DFT results

Task: estimate the DFT-PBE result for the O_Cl defect (site 2 of 4) in BaMgF2Cl2 [Cm, #8] (substituted fraction x = 1/8).
Answer: substitutional energy 1.79 eV

Q: What does DFT-PBEsol give for TlSe-type TlInSe2?
A: The computed width of the largest electronic gap close to EF is 0.387 eV and the computed energy gap between occupied and unoccupied states is 0.387 eV.
In experiments on TlInSe2 (I4/mcm), the band gap is 1.18 eV (300 K, optical absorption edge).

Task: estimate the DFT-PBE result for the (100) surface of BAl2P2As [Imm2] (5.5 Å film).
Answer: conduction band minimum below the vacuum level 5.09 eV

Q: What does MACE-MPA-0 (machine-learned potential) give for the C_N defect (site 1 of 3) in HfZr4N5 [C2/m, #12] (substituted fraction x = 1/15)?
A: The substitutional energy is 1.27 eV.

Q: What does DFT-PBE give for a ScCoTe(110) slab [F-43m, #216] (d_slab = 10.7 Å)?
A: The mean nearest-neighbour distance is 2.529 angstrom, the slab thickness d between the centres of the outermost atoms is 8.842 angstrom and the minimum atomic pair distance r_min is 2.379 angstrom.

Q: What does DFT-PBE give for the neutral Hf_Sn defect (site 1 of 2) in HfSn3O8 [Cmmm, #65] (24-atom supercell)?
A: The mean radial displacement of the defect's first coordination shell (positive outward) is 0.003 angstrom and the maximum displacement of a host atom from its unrelaxed position is 0.013 angstrom.

Q: What does r2SCAN+D3(BJ) give for a CuP2(110) slab [P2_1/c, #14] (d_slab = 3.5 Å) (remark: doubtful: it includes the strain energy of another functional's geometry)?
A: The γ_surf is 1.07 J/m2.

Q: What does DFT-PBEsol give for the (010) surface of Ba2LaNbO6 [C2/m] (9.2 Å film)?
A: The computed band gap Eg is 2.29 eV.

Q: What does PET-OMat-S (machine-learned potential) give for a PtGe2(001) slab [Pnnm, #58] (d_slab = 4.4 Å)?
A: The γ_surf is 0.93 J/m2.

Q: What does DFT-PBEsol give for the Bi_Se defect in Zn2SeTe [R3m, #160] (25% Bi doping) (remark: doubtful)?
A: The net spin magnetization integrated over the cell is 0.239 μB and the maximum local spin moment is 0.046 μB.

Q: What does DFT-PBEsol give for KNa3Ta2Nb2O12 [P-4m2, #115] (remark: doubtful: it includes the strain energy of another functional's geometry)?
A: The E_f is -2.63 eV/atom.

Task: estimate the DFT-PBEsol result for the (110) surface of TaNbN2 [Cmc21] (12.3 Å film).
Answer: γ_surf 3.23 J/m2

Q: What does PET-OMat-S (machine-learned potential) give for AgInS2 [P3m1, #156]?
A: The E_f is -0.36 eV/atom.

Task: estimate the DFT-PBE result for the neutral V_Li defect (site 1 of 2) in Li2CuS2 [P-4m2, #115] (-1.5% biaxial epitaxial strain on (001) (ordered-phase indexing), 30-atom simulation cell, elemental phases as reference).
Answer: E_form 3.03 eV

Task: estimate the MACE-MPA-0 (machine-learned potential) result for Sr4Te3S [Pm-3m, #221].
Answer: polycrystalline transverse sound velocity 2.248 km/s and Debye characteristic temperature from elastic data 225.7 K

Q: What does DFT-PBE give for a MoSiC2(11-20) slab [P6_3mc, #186] (d_slab = 6.2 Å)?
A: The work function φ is 4.75 eV.